Simulation summary

At the DFT (PBEsol) level, In<sub>2</sub>B<sub>2</sub>AlP<sub>5</sub> (Cm, No. 8) shows a volume of 17.9 Å³/atom.
According to PBE+D3(BJ), VSnS3Se (P3m1) (+2.4% shear strain between [11-20] and [1-100]) (remark: doubtful: the average over energy may be far from the value at the Fermi level itself, and can even change the other way) has a density of states within about 0.2 eV of the Fermi level of 0.261 states/eV per atom.
According to r2SCAN meta-GGA, HfTi<sub>2</sub>VO<sub>8</sub> (Pm, No. 6) has a magnetic moment of 0.08 μB/atom.
At the DFT (PBE) level, ordered Zr<sub>0.5</sub>Ti<sub>0.5</sub>Si (P2<sub>1</sub>/m, No. 11) (+0.5% biaxial strain in the (010) plane) shows a density of states within about 0.2 eV of the Fermi level of 0.320 states/eV per atom, an energy relative to the unstrained cell of 0.649 meV/atom and a mean in-plane stress, positive in tension of 1.295 GPa.
According to DFT (PBEsol), a sheet of ZrSSe (+2% biaxial strain in its plane) has a hole mass (harmonic mean over directions) of 0.202 m_e, an energy relative to the unstrained cell of 8.017 meV/atom and a mean in-plane stress, positive in tension of 1.613 N/m.
At the r2SCAN meta-GGA level, NaBiTi2O6 (P4/mmm) shows an electron effective mass of 0.73 m_e.
According to DFT (PBEsol), HfGe2SiO8 (Cmmm) (+2.4% uniaxial strain along [010]) (remark: doubtful) has a hole mass (harmonic mean over directions) of 1.758 m_e and an energy relative to the unstrained cell of 7.453 meV/atom.
At the optB88-vdW level, cubic perovskite lead hafnate shows a calculated band gap of 2.41 eV. As measured, PbHfO3 (perovskite, Pbam) has a band gap of 3.4 eV (optical measurement).
At the r2SCAN meta-GGA level, K3YNi2O6 (Pnnm) shows a magnetic moment of 0.00 μB/atom.
According to PET-MAD-S 1.6 (machine-learned potential), silicon carbide (P6<sub>3</sub>/mmc, No. 194) has a volume of 8.3 Å³/atom. As measured, SiC (R3m) has a volume of 10.33 Å³/atom (diffraction).
According to DFT (PBE), NbSiC<sub>2</sub> (P6<sub>3</sub>mc, No. 186) has a volume of 12.4 Å³/atom.
According to EAM (force field), ZrTi<sub>5</sub> (P-6m2, No. 187) (+1% uniaxial strain along [11-20]) has a volume of 18.8 Å³/atom.